How well do first-principles methods describe C7H7NO3S (P-1)?

Volume. Calculations give 9.828 Å³/atom with r2SCAN+D4, 9.61 Å³/atom with r2SCAN+rVV10, 9.845 Å³/atom with PET-MAD-S 1.6+D3(BJ) (machine-learned potential), 9.798 Å³/atom with rVV10, 9.735 Å³/atom with r2SCAN+D3(BJ) and 10.05 Å³/atom with HSE06+D3. Measurements give 10.10 Å³/atom (120 K, diffraction).